| formula | space group | case | experiment | functional | result |
|---|---|---|---|---|---|
| In2Ga3N5 | R3m, #160 | - | - | GGA-PBE | density 6.273 g/cm³; mean distance to the nearest neighbour 2.000 Å; lattice constant a 3.357 Å; lattice constant c 41.41 Å; mean distance from the N site to its 4 nearest neighbours 2.063 Å |
| LaLuAl2O6 | P-3m1, #164 | - | - | GGA-PBE | density 6.179 g/cm³; mean distance to the nearest neighbour 1.951 Å; lattice constant a 3.545 Å; lattice constant c 11.46 Å; mean distance from the La site to its 6 nearest neighbours 2.366 Å |
| elpasolite Cs2NaLaCl6 | Fm-3m | - | a = 10.992 Å (elpasolite (cubic K2NaAlF6 type), powder X-ray diffraction); Cs2NaLaCl6 (elpasolite, Fm-3m): density 3.26 g/cm³ (single crystal, Ce-doped) | GGA-PBE | density 3.049 g/cm³; mean distance to the nearest neighbour 3.017 Å; lattice constant a 11.17 Å; mean distance from the Na site to its 6 nearest neighbours 2.806 Å |
| PtGe3Se3Te | P4/mmm, #123 | - | - | GGA-PBEsol | density 7.721 g/cm³; mean distance to the nearest neighbour 2.722 Å; lattice constant a 5.542 Å; lattice constant c 5.445 Å; mean distance from the Pt site to its 6 nearest neighbours 2.755 Å |
| HfWO5 | Pmc21 | - | - | GGA-PBE | density 5.340 g/cm³; mean distance to the nearest neighbour 1.880 Å; lattice constant a 3.792 Å; lattice constant b 6.270 Å; lattice constant c 11.57 Å; mean distance from the Hf site to its 5 nearest neighbours 2.038 Å |
| Hf3Si3N8 | C2, #5 | - | - | GGA-PBEsol | density 7.517 g/cm³; mean distance to the nearest neighbour 1.799 Å; lattice constant a 9.247 Å; lattice constant b 7.339 Å; lattice constant c 6.582 Å; β of the conventional cell 133.6 ° |
| NiCo2Ag | P4/mmm, #123 | - | - | GGA-PBE | density 9.359 g/cm³; mean distance to the nearest neighbour 2.569 Å; lattice constant a 3.632 Å; lattice constant c 3.825 Å; mean distance from the Ni site to its 12 nearest neighbours 2.614 Å |
| MgGeO3 | C2/c, #15 | - | a = 9.604, b = 8.937, c = 5.16 Å (298 K, X-ray powder diffraction, on the paper's own axes); MgGeO3 (ilmenite, R-3): density 4.97 g/cm³ | GGA-PBE | density 3.936 g/cm³; mean distance to the nearest neighbour 1.815 Å; lattice constant a 10.67 Å; lattice constant b 8.976 Å; lattice constant c 5.563 Å; β of the conventional cell 113.3 ° |
| Ti2Pd2GeSi | Pmn21, #31 | - | - | GGA-PBE | density 7.371 g/cm³; mean distance to the nearest neighbour 2.519 Å; lattice constant a 3.832 Å; lattice constant b 6.399 Å; lattice constant c 7.521 Å; mean distance from the Pd site to its 12 nearest neighbours 2.789 Å |
| Ba2H3NS6 | P-62m, #189 | - | - | GGA-PBE | density 3.021 g/cm³; mean distance to the nearest neighbour 1.785 Å; lattice constant a 8.290 Å; lattice constant c 4.470 Å; mean distance from the S site to its first shell of neighbours 1.519 Å |
| zinc-blende CdO | - | +1.5% isotropic strain within the (001) plane | unstrained CdO (cubic, Fm-3m): density 8150 kg/m³ (298 K) | GGA-PBEsol | density 6.519 g/cm³; mean distance to the nearest neighbour 2.199 Å; shortest distance from O to its first shell of neighbours 2.199 Å; longest distance from O to its first shell of neighbours 2.199 Å; strain normal to the (001) plane -2.743 % |
| SrCaHf2O6 | P4/mmm | - | - | GGA-PBE | density 6.895 g/cm³; mean distance to the nearest neighbour 2.225 Å; lattice constant a 4.120 Å; lattice constant c 8.239 Å; mean distance from the Ca site to its 12 nearest neighbours 2.898 Å |
| S | P3121, #152 | - | S (S8 molecular solid, Fddd): density 2.07 g/cm³ (298 K) | PBE+D3(BJ) | density 2.283 g/cm³; mean distance to the nearest neighbour 2.088 Å; lattice constant c 4.432 Å; shortest distance from S to another atom 2.088 Å |
| GaInNSb | P4/mmm | - | - | GGA-PBEsol | density 7.299 g/cm³; mean distance to the nearest neighbour 2.578 Å; lattice constant a 3.759 Å; lattice constant c 5.156 Å; mean distance from the N site to its 8 nearest neighbours 2.899 Å |
| SnSeTe | P3m1, #156 | - | - | PBE+D3(BJ) | density 6.635 g/cm³; mean distance to the nearest neighbour 2.891 Å; lattice constant a 4.116 Å; lattice constant c 5.548 Å; mean distance from the Sn site to its 6 nearest neighbours 2.911 Å |
| Ba4PtO6 | R-3c, #167 | - | a = 10.21, c = 12.617 Å (diffraction) | GGA-PBEsol | density 7.316 g/cm³; mean distance to the nearest neighbour 2.308 Å; lattice constant a 10.21 Å; lattice constant c 12.68 Å; mean distance from the Ba site to its first shell of neighbours 2.763 Å |
| Ge2Mo3C3Sn2 | P3m1, #156 | - | - | rev-vdW-DF2 | density 6.674 g/cm³; mean distance to the nearest neighbour 2.235 Å; lattice constant a 3.341 Å; lattice constant c 18.19 Å; mean distance from the Mo site to its first shell of neighbours 2.017 Å |
| rock-salt InN | Fm-3m, #225 | - | InN (hexagonal, P63mc): density 6.88 g/cm³ (298 K) | GGA-PBEsol | density 8.509 g/cm³; mean distance to the nearest neighbour 2.325 Å; lattice constant a 4.650 Å; mean distance from the In site to its 6 nearest neighbours 2.325 Å |
| Al3NP2 | I-4m2 | - | - | GGA-PBE | density 2.589 g/cm³; mean distance to the nearest neighbour 2.178 Å; lattice constant a 3.653 Å; lattice constant c 15.08 Å; mean distance from the P site to its 4 nearest neighbours 2.328 Å |
| Mg2STe | P3m1, #156 | - | - | GGA-PBEsol | density 3.146 g/cm³; mean distance to the nearest neighbour 2.532 Å; lattice constant a 4.278 Å; lattice constant c 6.936 Å; mean distance from the Mg site to its 4 nearest neighbours 2.623 Å |
| SiGe3O8 | Pmmm, #47 | - | - | GGA-PBE | density 5.613 g/cm³; mean distance to the nearest neighbour 1.858 Å |
| PbClI | F-43m, #216 | - | - | GGA-PBEsol | density 6.068 g/cm³; mean distance to the nearest neighbour 3.203 Å; lattice constant a 7.396 Å; mean distance from the Pb site to its 8 nearest neighbours 3.203 Å |
| Sc2InAl2N5 | R3m, #160 | 12% unlike-species pairs, R3m ordering | - | GGA-PBEsol | density 5.281 g/cm³; mean distance to the nearest neighbour 2.152 Å; lattice constant a 3.088 Å; lattice constant c 75.10 Å |
| CdSb | Fm-3m, #225 | - | CdSb (Pbca): density 6.92 g/cm³ (300 K) | GGA-PBE | density 7.168 g/cm³; mean distance to the nearest neighbour 3.005 Å; lattice constant a 6.009 Å; mean distance from the Cd site to its 6 nearest neighbours 3.005 Å |